TiHfSr2O6 (I4/m), biaxial ε∥ = +1.6%, (110) plane by DFT (PBEsol) => lattice constant c 8.171 Å, density 6.403 g/cm³, mean distance to the nearest neighbour 2.110 Å, shortest distance from Hf to its first shell of neighbours 2.049 Å, longest distance from Hf to its first shell of neighbours 2.084 Å, strain normal to the (110) plane -0.875 %
AlCoLa2O6 (P4/mmm), biaxial ε∥ = +2%, (100) plane by DFT (PBE) => lattice constant c 3.899 Å, density 6.675 g/cm³, mean distance to the nearest neighbour 2.068 Å, shortest distance from Al to its first shell of neighbours 1.906 Å, longest distance from Al to its first shell of neighbours 1.950 Å, strain normal to the (100) plane -1.245 %
AgCrS2 (R3m), -1.5% uniaxial strain along [1-100] by DFT (PBEsol) => lattice constant c 20.08 Å, density 5.374 g/cm³, mean distance to the nearest neighbour 2.366 Å, shortest distance from S to its first shell of neighbours 2.343 Å, longest distance from S to its first shell of neighbours 2.647 Å, mean transverse strain 0.419 % [experiment: unstrained AgCrS2 (rhombohedral, R3m): a = 3.498, c = 20.537 Å (300 K, hexagonal setting, neutron powder diffraction)]
SnPt2Re2Sb (R3m) by DFT (PBEsol) (remark: doubtful) => lattice constant c 20.51 Å
Fe2CoNi (P4/mmm), +0.5% biaxial strain in the (100) plane by DFT (PBEsol) => lattice constant c 5.333 Å, density 8.679 g/cm³, mean distance to the nearest neighbour 2.426 Å, shortest distance from Co to its first shell of neighbours 2.424 Å, longest distance from Co to its first shell of neighbours 2.889 Å, strain normal to the (100) plane -0.962 %
Mg2Ge2N3Cl3 (R3), biaxial ε∥ = +2.4%, (10-10) plane by DFT (PBEsol) => lattice constant c 17.68 Å, density 3.623 g/cm³, mean distance to the nearest neighbour 2.112 Å, shortest distance from Mg to its first shell of neighbours 2.124 Å, longest distance from Mg to its first shell of neighbours 2.631 Å, strain normal to the (10-10) plane -1.131 %
ZnCdS2 (R3m), biaxial ε∥ = -1%, (10-10) plane by DFT (PBEsol) => lattice constant c 19.36 Å, density 4.626 g/cm³, mean distance to the nearest neighbour 2.362 Å, shortest distance from S to its first shell of neighbours 2.301 Å, longest distance from S to its first shell of neighbours 2.501 Å, strain normal to the (10-10) plane 1.040 %
Au5Sr (P6/mmm) by r2SCAN meta-GGA (remark: doubtful) => lattice constant c 4.609 Å [experiment: a = 5.627, c = 4.616 Å (diffraction)]
SnZnMn6C2 (P4/mmm), ε_[100] = +3.6%, uniaxial by DFT (PBEsol) => lattice constant c 7.588 Å, density 7.855 g/cm³, mean distance to the nearest neighbour 2.067 Å, shortest distance from C to its first shell of neighbours 1.884 Å, longest distance from C to its first shell of neighbours 1.978 Å, mean transverse strain -0.696 %
TiZrPb2O6 (I4mm), biaxial ε∥ = -1%, (100) plane by DFT (PBEsol) => lattice constant c 8.215 Å, density 8.192 g/cm³, mean distance to the nearest neighbour 2.052 Å, shortest distance from Ti to its first shell of neighbours 1.833 Å, longest distance from Ti to its first shell of neighbours 2.141 Å, strain normal to the (100) plane 0.742 %
Hf3Al3C5 (P63/mmc), +1% biaxial strain in the (10-10) plane by r2SCAN meta-GGA => lattice constant c 27.62 Å, density 8.505 g/cm³, mean distance to the nearest neighbour 2.128 Å, shortest distance from C to its first shell of neighbours 1.917 Å, longest distance from C to its first shell of neighbours 2.363 Å, strain normal to the (10-10) plane -0.460 %
Ge9Si7 (P3m1), +1% biaxial strain in the (10-10) plane by DFT (PBE) => lattice constant c 26.27 Å, density 3.924 g/cm³, mean distance to the nearest neighbour 2.422 Å, shortest distance from Si to its first shell of neighbours 2.373 Å, longest distance from Si to its first shell of neighbours 2.465 Å, strain normal to the (10-10) plane -0.406 %
Al2GaScO6 (R3), biaxial ε∥ = +3.6%, (10-10) plane by DFT-LDA => lattice constant c 13.87 Å, density 4.495 g/cm³, mean distance to the nearest neighbour 1.899 Å, shortest distance from Sc to its first shell of neighbours 2.011 Å, longest distance from Sc to its first shell of neighbours 2.249 Å, strain normal to the (10-10) plane -2.539 %
AlB3N4 (P-6m2), at 1 GPa by PBE+D3(BJ) (remark: doubtful) => lattice constant c 13.01 Å, change in volume -3.195 %
hcp Rh, ε_[11-20] = +1.6%, uniaxial by DFT (PBE) => lattice constant c 4.365 Å, density 12.04 g/cm³, mean distance to the nearest neighbour 2.692 Å, shortest distance from Rh to its first shell of neighbours 2.692 Å, longest distance from Rh to its first shell of neighbours 2.768 Å, mean transverse strain -0.440 % [experiment: unstrained Rh (Fm-3m): density 12.43 g/cm³ (initial density of shock-compression samples)]
Sr2TiNbO6 (I4/m), +2% uniaxial strain along [100] by r2SCAN meta-GGA => lattice constant c 7.939 Å, density 5.396 g/cm³, mean distance to the nearest neighbour 2.133 Å, shortest distance from Sr to its first shell of neighbours 2.718 Å, longest distance from Sr to its first shell of neighbours 2.918 Å, mean transverse strain -0.497 %